According to DFT (LDA), ordered Ga0.75Al0.25Sb in Amm2, #38 (+1% uniaxial strain along [010]) has a mean atomic volume of 28 Å3/atom.
According to BLYP, AgNaBr2 in P4/mmm, #123 has a mean atomic volume of 28 Å3/atom.
According to DFT (PBE), cadmium(II) selenide in P3221, #154 has a mean atomic volume of 26 Å3/atom. Experimentally, CdSe (P63mc) has a volume of 28.05 Å³/atom (diffraction).
At the PET-OMat-S+D3(BJ) (machine-learned potential) level, 15R-zinc(II) sulfide (at 12 GPa) shows a mean atomic volume of 17 Å3/atom. When ZnS (15-layer polytype, R3m) at ambient pressure is measured, the volume is 19.85 Å³/atom (diffraction).
At the SevenNet-l3i5+D3(BJ) (machine-learned potential) level, Cd4PbS4Se in I-4m2, #119 (-1.5% biaxial strain in the (100) plane) shows a mean atomic volume of 27 Å3/atom.
At the DFT (PBEsol) level, NiCo in P63/mmc, #194 shows a mean atomic volume of 10 Å3/atom.
According to DFT (PBEsol), wurtzite GaAs in P63mc (at 2 GPa) has a mean atomic volume of 22 Å3/atom. Measurements on GaAs (F-43m) at ambient pressure find a volume of 22.59 Å³/atom (diffraction).
According to SCAN, vacancy-ordered double perovskite Cs2SnCl6 in Fm-3m has a mean atomic volume of 31 Å3/atom. In experiments on Cs2SnCl6 (Fm-3m), the volume is 30.77 Å³/atom (diffraction).
According to PET-OMat-S (machine-learned potential), TaFeCa2O6 in P4/mmm, #123 has a mean atomic volume of 13 Å3/atom.
According to Stillinger-Weber (force field), ordered HgS0.2Se0.6Te0.2 in Imm2, #44 has a mean atomic volume of 29 Å3/atom.
At the PET-OMat-S (machine-learned potential) level, Pb3C2Ge in Pm shows a mean atomic volume of 23 Å3/atom.
According to GFN1-xTB (tight binding), platinum has a mean atomic volume of 17 Å3/atom. When it is measured, the volume is 15.08 Å³/atom (diffraction).
At the DFT (LDA) level, paraelectric LN in R-3c, #167 shows a mean atomic volume of 10 Å3/atom. Experimentally, it has a volume of 10.29 Å³/atom (diffraction).
At the DFT (PBEsol) level, tetragonal tungstic oxide in P4/ncc, #130 shows a mean atomic volume of 14 Å3/atom. Experiment gives it a volume of 13.74 Å³/atom (diffraction).
According to MACE-MPA-0 (machine-learned potential), Ge2N2O in Cmc21, #36 has a mean atomic volume of 14 Å3/atom. When Ge2N2O (Cmc21) is measured, the volume is 13.68 Å³/atom (diffraction).
At the DFT (PBE) level, SnSi2Ge3 in Cc, #9 (-1.5% biaxial strain in the (001) plane) shows a mean atomic volume of 24 Å3/atom.
At the PBE+D3(BJ) level, 6H-CdI2 in P-3m1 shows a mean atomic volume of 35 Å3/atom. Measurements on CdI2 (P3m1) find a volume of 35.47 Å³/atom (diffraction).
According to PET-OMat-S (machine-learned potential), NbV2TiO8 in Cmm2, #35 has a mean atomic volume of 11 Å3/atom.
At the DFT (PBE) level, Nb4CN2 in I4/mmm, #139 shows a mean atomic volume of 12 Å3/atom.
According to DFT (LDA), ordered Ga2S1.5Te1.5 in Immm, #71 (at 2 GPa) has a mean atomic volume of 20 Å3/atom.
At the PET-OMat-S (machine-learned potential) level, ordered W0.5Mo0.5O3 in P4/mmm, #123 (at 9 GPa) shows a mean atomic volume of 14 Å3/atom.
At the Tersoff (force field) level, Ge15Si in Pm (at 2 GPa) shows a mean atomic volume of 22 Å3/atom.
According to DFT (LDA), calcium nitride fluoride in P-3m1, #164 has a mean atomic volume of 15 Å3/atom.
According to DFT (PBE), NbTa2C3 in C2/m, #12 (+0.8% uniaxial strain along [001]) has a mean atomic volume of 11 Å3/atom.
According to PET-MAD-S 1.6 (machine-learned potential), PtCu in Pm-3m, #221 has a mean atomic volume of 14 Å3/atom.
At the DFT (PBE) level, Li2HN in R3m, #160 shows a mean atomic volume of 8 Å3/atom.
At the DFT (PBEsol) level, C-type lutetium disilicate (-1% biaxial strain in the (010) plane) shows a mean atomic volume of 12 Å3/atom. Experiment gives unstrained Lu2Si2O7 (C2/m) a volume of 12.51 Å³/atom (293 K, diffraction).
At the DFT (PBE) level, hexagonal barium dibromide in P-62m, #189 shows a mean atomic volume of 35 Å3/atom. As measured, BaBr2 (Pnma) has a volume of 33.90 Å³/atom (diffraction).
According to PET-OMat-S (machine-learned potential), SiGa in I-4m2, #119 has a mean atomic volume of 17 Å3/atom.
At the DFT (PBEsol) level, HfRhGe in P-62m shows a mean atomic volume of 16 Å3/atom.
At the PBE+D3(BJ) level, TaZr2HfS8 in P2/m, #10 shows a mean atomic volume of 21 Å3/atom.
At the MACE-MPA-0 (machine-learned potential) level, Ga3AlAs2Sb2 in R3m (+0.75% biaxial strain in the (0001) plane) shows a mean atomic volume of 27 Å3/atom.